Simulation summary

r²SCAN+rVV10 with HSE06 band edges run on tetragonal Ba2CaWO6(112) deposited on cubic La2O3(110) finished: band offset VBM(Ba2CaWO6) − VBM(La2O3) = -0.793 eV, band offset CBM(Ba2CaWO6) − CBM(La2O3) = -1.46 eV
r²SCAN+rVV10 with HSE06 band edges run on tetragonal ZrO2(001) deposited on cation-ordered rock-salt Li3NbO4(100) finished: band offset VBM(ZrO2) − VBM(Li3NbO4) = 0.727 eV, band offset CBM(ZrO2) − CBM(Li3NbO4) = 0.935 eV
r²SCAN+rVV10 run on cubic Rb3AuO(100)/cubic BaTe(100) stack finished: work of separation = 0.564 J/m², minimum distance across the interface d_min = 2.35 Å, interface dipole potential = -2.07 eV
r²SCAN+rVV10 run on NbC(100)/single-layer PtS2 junction finished: Wad (unrelaxed) = 1.19 J/m², monolayer–substrate separation = 2.64 Å, work function Φ of the contact = 3.70 eV, vacuum level with the sheet relative to that without it = 1.24 eV
r²SCAN with HSE06 band edges run on film of VZr on ZrO2 (remark: a learned potential made the glass; doubtful) finished: p-type SBH = 4.16 eV
r²SCAN+rVV10 run on I4/mmm Pt2Si(100) on P63mc ZnS(10-10) finished: minimum distance across the interface d_min = 2.44 Å, interface dipole potential = 0.144 eV
r²SCAN+rVV10 run on orthorhombic GeSe(100)/cubic BP(110) stack finished: work of separation = 1.10 J/m², minimum distance across the interface d_min = 2.05 Å, interface dipole potential = -1.23 eV
r²SCAN+rVV10 run on cubic LaNi2(100)/cubic MgAu(100) stack finished: work of separation = 2.70 J/m², minimum distance across the interface d_min = 2.52 Å, work function of LaNi2 minus that of MgAu = -1.32 eV
HSE06 + spin-orbit coupling run on InAs/In0.25Al0.25Ga0.5As0.3125Sb0.6875 interface on In0.625Al0.375As(001) finished: band offset CBM(In0.25Al0.25Ga0.5As0.3125Sb0.6875) − CBM(InAs) = 0.900 eV, band offset VBM(InAs) − VBM(In0.25Al0.25Ga0.5As0.3125Sb0.6875) = -0.399 eV, calculated energy gap of InAs = 0.319 eV, calculated energy gap of In0.25Al0.25Ga0.5As0.3125Sb0.6875 = 0.819 eV
r²SCAN+rVV10 run on P63/mmc Hf2S(0001) on R-3m KHoS2(10-14), fit 2 (remark: this method failed a lab check: work of separation) finished: work of separation = 1.18 J/m²
HSE06 + spin-orbit coupling run on Si0.59375Ge0.40625/Si0.21875Ge0.78125 on Si0.59375Ge0.40625(001) finished: band offset CBM(Si0.21875Ge0.78125) − CBM(Si0.59375Ge0.40625) = 0.198 eV, band offset VBM(Si0.59375Ge0.40625) − VBM(Si0.21875Ge0.78125) = -0.388 eV, calculated energy gap of Si0.59375Ge0.40625 = 0.978 eV, calculated energy gap of Si0.21875Ge0.78125 = 0.787 eV
r²SCAN+rVV10 run on Sb(0001) on Sc2O3(110) (bixbyite structure) (remark: this method failed a lab check: a work of adhesion's change between two substrates) finished: work of separation = 0.480 J/m², min(W_sep, 2γ_metal) = 0.479 J/m², Young contact angle θY = 53.5 deg
r²SCAN+rVV10 run on rhombohedral Bi2Se3(0001)/cubic GaAs(110) stack, fit 3 finished: work of separation = 0.219 J/m², minimum distance across the interface d_min = 3.32 Å, interface dipole potential = 0.113 eV
r²SCAN+rVV10 with HSE06 band edges run on R-3 CaPtF6(01-12) on R-3m Sr3V2O8(0001) finished: band offset VBM(CaPtF6) − VBM(Sr3V2O8) = -1.48 eV, band offset CBM(CaPtF6) − CBM(Sr3V2O8) = -2.07 eV
r²SCAN+rVV10 run on trigonal Sm2O2Se(01-11)/rhombohedral KLaO2(10-14) stack finished: work of separation = 0.781 J/m², minimum distance across the interface d_min = 2.31 Å, interface dipole potential = 1.76 eV
HSE06 + spin-orbit coupling run on Si0.6875Ge0.1875Sn0.125/Si0.1875Ge0.6875Sn0.125 interface on Ge(001) finished: band offset CBM(Si0.1875Ge0.6875Sn0.125) − CBM(Si0.6875Ge0.1875Sn0.125) = 0.352 eV, band offset VBM(Si0.6875Ge0.1875Sn0.125) − VBM(Si0.1875Ge0.6875Sn0.125) = -0.402 eV, calculated energy gap of Si0.6875Ge0.1875Sn0.125 = 0.715 eV, calculated energy gap of Si0.1875Ge0.6875Sn0.125 = 0.664 eV
r²SCAN+rVV10 run on vertical CH/phosphorene heterostructure of monolayers finished: interlayer binding energy per unit area = 15.6 meV/Å^2, interlayer distance d = 2.82 Å, interface dipole energy = -0.135 eV
r²SCAN+rVV10 with HSE06 band edges run on F-43m SiGe(110) on P4/nmm PbClF(001) finished: band offset VBM(SiGe) − VBM(PbClF) = 3.03 eV, band offset CBM(SiGe) − CBM(PbClF) = -0.250 eV
r²SCAN+rVV10 run on tetragonal Sn(110)/tetragonal ZrO2(100) stack, fit 2 (remark: this method failed a lab check: work of separation) finished: work of separation = 0.701 J/m²
r²SCAN+rVV10 with HSE06 band edges run on orthorhombic Pb3O4(100) deposited on trigonal CaZn2As2(0001) finished: band offset VBM(Pb3O4) − VBM(CaZn2As2) = -1.55 eV, band offset CBM(Pb3O4) − CBM(CaZn2As2) = -1.03 eV
r²SCAN+rVV10 run on Fm-3m Al(111) on P63/mmc Tl(0001) finished: work of separation = 1.12 J/m², minimum distance across the interface d_min = 2.91 Å, work function of Al minus that of Tl = 0.415 eV
r²SCAN+rVV10 run on Fd-3m LaRu2(110) on R-3c Ga2O3(01-12) finished: minimum distance across the interface d_min = 2.03 Å, interface dipole potential = -0.509 eV
r²SCAN+rVV10 run on orthorhombic CaSO4(001)/tetragonal CuGaS2(101) stack, fit 2 finished: work of separation = 0.476 J/m², minimum distance across the interface d_min = 2.04 Å, interface dipole potential = -0.981 eV
r²SCAN+rVV10 run on R-3m RbTbSe2(10-14) on F-43m InP(110) finished: work of separation = 0.649 J/m², minimum distance across the interface d_min = 2.72 Å, interface dipole potential = -1.15 eV
GW (G₀W₀@r²SCAN) run on xenotime-type scandium(III) phosphate finished: calculated band gap Eg = 8.01 eV [experiment: optical gap 7.0 eV (single crystal, excitonic)]
r²SCAN+rVV10 run on orthorhombic Sb2Se3(100)/zinc-blende ZnTe(100) stack finished: work of separation = 0.263 J/m², minimum distance across the interface d_min = 2.53 Å, interface dipole potential = -0.693 eV
HSE06 + spin-orbit coupling run on GaAs1−xSbx (x = 0.6875)/CdS1−xSex (x = 0.1875) interface on InP(110) (remark: this method failed a lab check: barrier for electrons) finished: band offset CBM(CdS0.8125Se0.1875) − CBM(GaAs0.3125Sb0.6875) = -0.631 eV
DFT-r2SCAN run on zircon gadolinium orthovanadate finished: B0 = 134 GPa [experiment: bulk modulus 114.6 GPa (powder, ultrasonic measurements)]
r²SCAN+rVV10 with HSE06 band edges run on tetragonal Cu2ZnGeS4(001) deposited on α-B6O(01-12) finished: band offset VBM(Cu2ZnGeS4) − VBM(B6O) = 0.885 eV, band offset CBM(Cu2ZnGeS4) − CBM(B6O) = -0.257 eV
r²SCAN+rVV10 with HSE06 band edges run on tetragonal XeF2(101) deposited on tetragonal ZrO2(001) finished: band offset VBM(XeF2) − VBM(ZrO2) = -0.388 eV, band offset CBM(XeF2) − CBM(ZrO2) = -2.20 eV
r²SCAN+rVV10 run on Im-3m V(110) on P63/mmc V2GaC(0001) finished: work of separation = 5.40 J/m², minimum distance across the interface d_min = 2.41 Å, work function of V minus that of V2GaC = 0.156 eV
r²SCAN+rVV10 run on rhombohedral PdCoO2(0001)/ferroelectric orthorhombic HfO2(210) stack (remark: this method failed a lab check: work of separation) finished: work of separation = 2.27 J/m²